Ag2O3 (No. 43), In_Ag, dopant: In, 8.33% | PBEsol | computed maximum bandgap in the neighbourhood of the Fermi energy 0.425 eV | computed energy of the lowest unoccupied state relative to the highest occupied state 0.425 eV
Cd3Zn3Se5Te (Cm), neutral Te-on-Se antisite (site 2 of 5), 36-atom cell | r2SCAN | computed maximum bandgap in the neighbourhood of the Fermi energy 1.220 eV | computed energy of the lowest unoccupied state relative to the highest occupied state 1.220 eV
Ge4Si (No. 141), neutral V_Si, 50-site supercell | B3LYP | computed maximum bandgap in the neighbourhood of the Fermi energy 0.433 eV | maximum site-projected spin moment 0.102 Bohr magnetons; vs experiment: undoped Ge0.8Si0.2 (alloy, Fd-3m): band gap = 0.86 eV (single crystal)
O4SiZr (No. 141), W_Si, substitution level 1/6 | GW (G0W0 from r²SCAN) | computed maximum bandgap in the neighbourhood of the Fermi energy 3.253 eV | computed energy of the lowest unoccupied state relative to the highest occupied state 2.467 eV; vs experiment: undoped O4SiZr (body-centred tetragonal, I41/amd): band gap = 6.5 eV (approximate experimental value)
gamma-Ag3IS, As_S, substitution level 1/7 | PBEsol | computed maximum bandgap in the neighbourhood of the Fermi energy 0.378 eV | computed energy of the lowest unoccupied state relative to the highest occupied state 0.000 eV; vs experiment: undoped Ag3IS (β, Pm-3m): optical gap = 1.11 eV (298 K, annealed, photoacoustic spectroscopy)
Mg2O3Zn (No. 40), neutral V_O (site 1 of 3), 24-site supercell | DD-RSH-CAM | computed maximum bandgap in the neighbourhood of the Fermi energy 4.810 eV | computed energy of the lowest unoccupied state relative to the highest occupied state 4.810 eV
MgCd3Se2Te2 (Cmm2), Al substituting for Cd (site 1 of 2), 1 in 12 | HSE06 | computed maximum bandgap in the neighbourhood of the Fermi energy 1.583 eV | computed energy of the lowest unoccupied state relative to the highest occupied state 0.000 eV
Zn3Ta2O8 (C2/c), H substituting for O (site 3 of 4), 1 in 16 | evGW@r²SCAN | computed maximum bandgap in the neighbourhood of the Fermi energy 3.721 eV | computed energy of the lowest unoccupied state relative to the highest occupied state 2.116 eV; vs experiment: undoped Zn3Ta2O8 (C2/c): band gap = 4.5 eV (powder, UV-Vis diffuse reflectance)
Ca3O8V2 (No. 12), K_Ca (site 1 of 2), dopant: K, 8.33% | PBEsol | computed maximum bandgap in the neighbourhood of the Fermi energy 3.369 eV | computed energy of the lowest unoccupied state relative to the highest occupied state 0.000 eV; vs experiment: undoped Ca3O8V2 (R3c): optical gap = 3.5 eV (fundamental absorption boundary, optical absorption)
σ-Ni2O7P2, neutral V_P, 44-site supercell | HSE06 (remark: not the ground state; doubtful) | computed maximum bandgap in the neighbourhood of the Fermi energy 1.018 eV
Sc2Te3 (P-1) | HSE06 | computed maximum bandgap in the neighbourhood of the Fermi energy 0.859 eV | computed energy of the lowest unoccupied state relative to the highest occupied state 0.859 eV
C2SiTi (No. 26), Hf_Ti, substitution level 1/8 | DD-r²SCANH | computed maximum bandgap in the neighbourhood of the Fermi energy 1.189 eV | computed energy of the lowest unoccupied state relative to the highest occupied state 1.189 eV
F8Ge2V (No. 12) | rVV10 | computed maximum bandgap in the neighbourhood of the Fermi energy 0.881 eV | computed energy of the lowest unoccupied state relative to the highest occupied state 0.548 eV
K2Cr2O7 (C2/c), S substituting for Cr, 1 in 8 | PBEsol | computed maximum bandgap in the neighbourhood of the Fermi energy 2.505 eV | computed energy of the lowest unoccupied state relative to the highest occupied state 2.505 eV
orthorhombic AgCNS, Bi_Ag, substitution level 1/8 | HISS (remark: doubtful: the cell isn't fully relaxed) | computed maximum bandgap in the neighbourhood of the Fermi energy 2.330 eV | computed energy of the lowest unoccupied state relative to the highest occupied state 2.330 eV; vs experiment: AgCNS (C2/c): band gap = 3.4 eV (powder, nanostructure, diffuse reflectance)
Al2N3Sc (No. 8) | HSE06 | computed maximum bandgap in the neighbourhood of the Fermi energy 4.865 eV | computed energy of the lowest unoccupied state relative to the highest occupied state 4.865 eV
LaVO4 (P21/c), P substituting for V, 12.5% P | PBEsol | computed maximum bandgap in the neighbourhood of the Fermi energy 3.488 eV | computed energy of the lowest unoccupied state relative to the highest occupied state 3.488 eV; vs experiment: undoped LaVO4 (monoclinic monazite, P21/c): band gap = 3.5 eV (powder)
InGa2P3 (C2), neutral In-on-Ga antisite (site 2 of 2), 36-atom cell | HSE06 | computed maximum bandgap in the neighbourhood of the Fermi energy 2.165 eV | computed energy of the lowest unoccupied state relative to the highest occupied state 2.165 eV
Ga2In2N5Sc (No. 8), neutral In_i, 30-site supercell | HSE06 | computed maximum bandgap in the neighbourhood of the Fermi energy 0.914 eV | computed energy of the lowest unoccupied state relative to the highest occupied state 0.000 eV
AlAs8In7 (No. 25), Si_As (site 5 of 6), dopant: Si, 6.25% | HSE06 | computed maximum bandgap in the neighbourhood of the Fermi energy 0.466 eV | computed energy of the lowest unoccupied state relative to the highest occupied state 0.000 eV
Fr2ZnSe2 (Ibam), neutral Fr interstitial, 30-atom cell | MS1 | computed maximum bandgap in the neighbourhood of the Fermi energy 2.109 eV | computed energy of the lowest unoccupied state relative to the highest occupied state 0.000 eV
zircon-type O4VY, Pb_V, substitution level 1/6 | r2SCAN (remark: doubtful) | computed maximum bandgap in the neighbourhood of the Fermi energy 3.232 eV; vs experiment: undoped O4VY (I41/amd): band gap = 3.7 eV (host lattice of activated phosphor)
CsF6LaPb (No. 143), neutral Li_i, 27-site supercell | HSE06 (remark: doubtful: a hybrid seldom loses a moment, so this one has probably kept a false state from its start) | computed maximum bandgap in the neighbourhood of the Fermi energy 4.795 eV | computed energy of the lowest unoccupied state relative to the highest occupied state 0.000 eV | net spin magnetisation per cell 0.000 Bohr magnetons | maximum site-projected spin moment 0.000 Bohr magnetons
AuBr4Fr5 (No. 69), S_Br (site 2 of 2), substitution level 1/12 | HSE06 (remark: doubtful: the run may have ended in a false, metastable or unconverged electronic or spin state) | computed maximum bandgap in the neighbourhood of the Fermi energy 1.685 eV | computed energy of the lowest unoccupied state relative to the highest occupied state 0.799 eV